Calculated properties

According to DFT (PBEsol), MnRhGe in P-62m has a volume of 14.3 Å³/atom. When MnRhGe (Ima2) is measured, the volume is 14.71 Å³/atom (diffraction). According to MACE-MPA-0 (machine-learned potential), ordered HgS₀.₅Te₀.₅ in R-3m has a ΔHf of 0.01 eV atom⁻¹. According to DFT (PBEsol), PdNi₂ in Immm (remark: without LO-TO splitting) has an ω_max(Γ) of 241 cm^-1. According to MS2, titanium disilicide in Fm-3m has a mean density of states in a window of roughly ±0.2 eV centred on EF of 0.767 states/eV per atom, an avg. Fermi velocity vF of 4.833 10⁵ m/s, a degree of spin polarisation around EF of 33.95 % and a largest on-site spin moment of 0.415 μB. At the GW (G0W0@PBE) level, bromine trifluoride in Cmc2₁ (biaxial ε∥ = +1%, (001) plane) shows a theoretical minimum direct energy gap of 5.592 eV. At the PBE+D3(BJ) level, Al3As2Sb in I-4m2 shows a theoretical band gap of 1.19 eV. According to DFT (PBE), BiNb₂SbS₄ in P-3m1 (biaxial ε∥ = +1%, (0001) plane) has a strain along the (0001) plane normal of -0.309 %. According to GW (G0W0@PBEsol), Li₉P₂N in R-3m (biaxial ε∥ = +3%, (10-10) plane) has a theoretical band gap of 1.75 eV. According to PET-MAD-S 1.6 (machine-learned potential), TaWO4 in I-4m2 has a volume of 11.4 Å³/atom. According to DFT (PBEsol), ordered InSb₀.₂₅As₀.₇₅ in P3m1 (biaxial ε∥ = -1.6%, (0001) plane) has a volume of 29.1 Å³/atom. At the DFT (PBE) level, cubic vanadium carbide shows a mean density of states in a window of roughly ±0.2 eV centred on EF of 0.546 states/eV per atom and an avg. Fermi velocity vF of 4.779 10⁵ m/s. According to DFT (PBEsol), BaFe₂P₂I₂ in Immm (+0.5% strain applied along the [100] axis) has a largest on-site spin moment of 1.210 μB, a strain-induced change in total energy of 0.127 meV atom⁻¹ and a σ_uniaxial (tensile > 0) of 0.254 GPa. At the GFN1-xTB (tight binding) level, Ti4CN3 in R-3m (-4.5% biaxial strain in the (0001) plane, other dimensions held) shows a strain-induced change in total energy of 72.55 meV atom⁻¹ and an average in-plane normal stress (+ tensile, − compressive) of -31.08 GPa. According to PBE+D3(BJ), ε-indium monoselenide in P-6m2 ((0001) in-plane biaxial strain of -2.4%, no out-of-plane cell relaxation) has an average nearest-neighbor distance of 2.637 Å, a shortest In–X distance (X in the first shell) of 2.636 Å and a longest In–neighbour distance in the first coordination sphere of 2.776 Å. At the WC level, Y₂Sc₃N₅ in R-3m (remark: doubtful: it includes the strain energy of another functional's geometry) shows a ΔHf of -2.23 eV atom⁻¹. At the DFT (LDA) level, SrAg2Zn2 in I4/mmm shows a lowest q = 0 optical phonon frequency ν_opt (minus sign if imaginary) of 68.46 cm^-1. At the DFT (PBE) level, AgCrSeTe in R3m (+3% biaxial strain in the (0001) plane, other dimensions held) (remark: doubtful: it includes the strain energy of another functional's geometry) shows a strain-induced change in total energy of -13.30 meV atom⁻¹. According to DFT (PBEsol), WCoGe₂Si₂ in P4/mmm (in the unit cell of WMoGe₂Si₂) has an average nearest-neighbor distance of 2.588 Å and a mean Co-site bond distance (CN = 10) of 2.630 Å. According to DFT (LDA), Sr₂SnTiO₆ in I4/m has a theoretical minimum direct energy gap of 3.040 eV. At the r²SCAN+rVV10 level, SnSb in P6/mmm shows a mean density of states in a window of roughly ±0.2 eV centred on EF of 0.485 states/eV per atom and an avg. Fermi velocity vF of 14.12 10⁵ m/s. According to GFN1-xTB (tight binding), ordered AlSb₀.₂₅As₀.₇₅ in P-43m (biaxial ε∥ = +0.75%, (001) plane) has a strain-induced change in total energy of 0.552 meV atom⁻¹ and an average in-plane normal stress (+ tensile, − compressive) of 0.511 GPa. At the DFT (r2SCAN) level, Hf₄Ni₇Ge₆ in Im-3m (uniaxial [001] strain of +1.6%, laterally clamped) shows an average nearest-neighbor distance of 2.522 Å, a shortest Ge–X distance (X in the first shell) of 2.439 Å and a longest Ge–neighbour distance in the first coordination sphere of 2.514 Å. At the DFT (PBE) level, ZrSi₂O₆ in C222 (biaxial ε∥ = +1.2%, (001) plane) shows a me* of 0.65 m₀. At the DFT (PBEsol) level, AgCuO in Cmme (5 GPa) shows a longest O–neighbour distance in the first coordination sphere of 1.815 Å and a volumetric change of -10.94 %.